Computed values

Li7Sn2 (Cmmm) by rev-vdW-DF2 → ΔHf -0.36 eV atom⁻¹ [lab value: formation enthalpy = -366 kJ/mol (taking Li₁₃Sn₅'s enthalpy from a CALPHAD assessment, at 298 K, from hydrogen sorption equilibria)]
AlGaSe3 (aluminum gallium selenide) (R32, no. 155) by GGA-PBEsol → ΔHf -0.61 eV atom⁻¹
In4AlN2Sb3 (R3m) by GGA-PBEsol → ΔHf 0.18 eV atom⁻¹
AlNbO4 (aluminum orthoniobate) (Pmn2_1, no. 31) by GGA-PBEsol → ΔHf -2.71 eV atom⁻¹